Simulation summary

| Compound | Symmetry | Theory | Volume per atom [Å³ per atom] | measured |
|---|---|---|---|---|
| CoRh$_{2}$Y$_{6}$ | #14 | DFT-r2SCAN | 25 | - |
| AlI$_{6}$Sb | #12 | r²SCAN+rVV10 | 42 | volume 43.04 Å³/atom (diffraction) |
| ZrPtAuIn | F-43m | DFT-r2SCAN | 19 | - |
| Au$_{8}$Cu$_{2}$Sn | #12 | DFT-r2SCAN | 17 | - |